First-principles data

At the r²SCAN level, ordered In1.75Ga0.25O3 (C2/c) shows a shear modulus of 68 GPa and a Young's modulus of 179 GPa.
At the r²SCAN level, a (110) slab of RuAuAl2 (P4/mmm) shows a surface energy σ of 1.4 J/m^2.
According to r2SCAN+U, CdNiSi2O6 (C2/c) has a maximum atomic magnetic moment μ_max of 1.73 Bohr magnetons, a net magnetization of 0.00 T and a min(E_non-FM) − EFM of -2 meV per magnetic atom.
According to r2SCAN+rVV10, Rb2Ca3Si4Te4O24 (R-3) has an enthalpy of formation of -2.1 eV per atom.
At the r²SCAN level, YCoGe2 (Cmcm) shows an enthalpy of formation of -0.6 eV per atom.
At the r2SCAN+rVV10 level, the (010) surface of Ca3TeSe2 (Pmmn) shows a surface energy σ of 0.5 J/m^2.
According to HSE06, BeSi5As2 (P-4m2) has a computed VBM–CBM gap of 1.2 eV.
At the r2SCAN+rVV10 level, Cu2MgGeSe4 (Pmn2_1) shows a shear modulus of 24 GPa and a Young's modulus of 64 GPa.
At the r²SCAN level, Sc4SeS4 (C2/m) shows an enthalpy of formation of -2.1 eV per atom.
At the HSEsol level, Al5Si18C20PN4 (P1) shows a ρ of 3.28 g cm⁻³ and a decomposition energy ΔEd (compound minus competing phases) of 49 meV per atom.
At the HSE06 level, Na2Ba(O2)(SO4) (Cmc21) shows a computed smallest direct band-gap energy Eg,dir of 4.36 eV and a computed SOC-corrected band gap of 4.36 eV.
At the r2SCAN+rVV10 level, K2La2S3 (R-3m) shows a ρ of 3.29 g cm⁻³, an atomisation energy per atom of 4.73 eV per atom and a density of states at the Fermi level of 0.363 per eV per atom.
At the r²SCAN level, Ca2WTeO8 (I-4) shows a volume per atom of 13 Å^3/atom.
According to r²SCAN, a (201) slab of MgZnAlO2(BO3) (Pbam) has a surface energy σ of 1.1 J/m^2.
According to r²SCAN, Zn3As2O6 (Pbam) has a bulk modulus K of 54 GPa.
At the HSE06 level, LiBa3Cu2Se3F3 (Pmmn) shows a magnetic moment of 0.0 μB per atom.
According to r2SCAN+U, Fe2O3 (C2/c) has a ρ of 4.85 g cm⁻³ and a decomposition energy ΔEd (compound minus competing phases) of 39 meV per atom. In the lab, Fe2O3 (hematite, R-3c) shows a density of 5.25 g/cm³.
At the r2SCAN+U level, CdNi3F8 (R-3) (remark: the magnetic order is undecided) shows a magnetic moment of 0.2 μB per atom.
According to r2SCAN+D4, GeSb2Se4 (R3m) has a computed VBM–CBM gap of 0.3 eV.
At the r²SCAN level, Ba2SnGeO6 (Fm-3m) shows a bulk modulus K of 167 GPa.
According to r²SCAN, a (203) slab of Li2MgO2 (P4_2/nmc) has a surface energy σ of 1.0 J/m^2.
According to r2SCAN+U+rVV10, monoclinic CuO (C2/c) has a volume per atom of 10 Å^3/atom. When it is measured, the volume is 10.11 Å³/atom (diffraction).
According to RPBE, PtIn32Sb31 (Cm) (remark: relaxed again to a volume 9% larger than its try's) has an energy of hydrogen adsorption with the revised Perdew–Burke–Ernzerhof (RPBE) functional of -0.14 eV and a CO adsorption energy (RPBE) of -1.62 eV.
According to r2SCAN+U, Ca3Fe12Ti16GeO48 (Cm) (remark: the magnetic order is undecided) has a magnetic moment of 0.6 μB per atom.
At the r²SCAN level, YCoSi (P4/nmm) shows an enthalpy of formation of -0.7 eV per atom.
At the r²SCAN level, orthorhombic SiS2 shows a magnetic moment of 0.0 μB per atom.
At the r²SCAN level, the O_{i} defect in Zr5Sb4 (P6_3/mcm) shows a binding energy Eb of one inserted O atom of 2.93 eV, a relaxation volume Ω_rel of an interstitial oxygen atom of 17.1 Å3 and a change in total magnetization of the cell upon insertion of one O atom of 0.00 Bohr magnetons.
At the r²SCAN level, ZrO (Pm-3m) shows a ρ of 6.28 g cm⁻³, an atomisation energy per atom of 6.94 eV per atom and a density of states at the Fermi level of 0.779 per eV per atom.
According to r2SCAN, against HSE06's band edges, the H_{i} defect in CuMgHgAlTe4 (I-4) has a donor level below the CBM of 0.86 eV, an acceptor ionization energy ΔEA from the valence band edge of 0.81 eV, a depth of the defect's deepest level from the nearer band edge of 0.81 eV and a H⁺ interstitial formation energy at the valence band edge of 0.98 eV.
According to RPBE, the (111) surface of RuZn3 (Pm-3m) has an energy of hydrogen adsorption with the revised Perdew–Burke–Ernzerhof (RPBE) functional of -0.44 eV, an energy of sulfur adsorption with the revised Perdew–Burke–Ernzerhof (RPBE) functional of -0.92 eV and a ΔE_H* − ΔE_S* (RPBE) of 0.48 eV.
At the r²SCAN level, Tl2ZnB2O5 (C2/c) shows a magnetic moment of 0.0 μB per atom.
According to r2SCAN+rVV10, Cs2Hg3Te4 (Ibam) has a volume per atom of 38 Å^3/atom.